Computed values

Within GGA-PBE, the (010) surface of Ta2O5 in Cmmm (13.0 Å film) is found to have an ionization energy of 5.53 eV.

Within GGA-PBEsol, an orthorhombic Pb3SeTe2(0 0 1) slab in #71 (d_slab = 20.1 Å) is found to have an ionization energy of 4.54 eV.

Within GGA-PBE, a trigonal TiSi3C4(11-20) slab in #156 (d_slab = 7.8 Å) is found to have an ionization energy of 4.83 eV.

a wurtzite ZnO(10-10) slab in #186 (d_slab = 8.5 Å) was studied in PBE0@PBE, where its ionization energy equals 7.77 eV. Experiment gives it an ionisation energy of 7.82 eV ((10-10) face).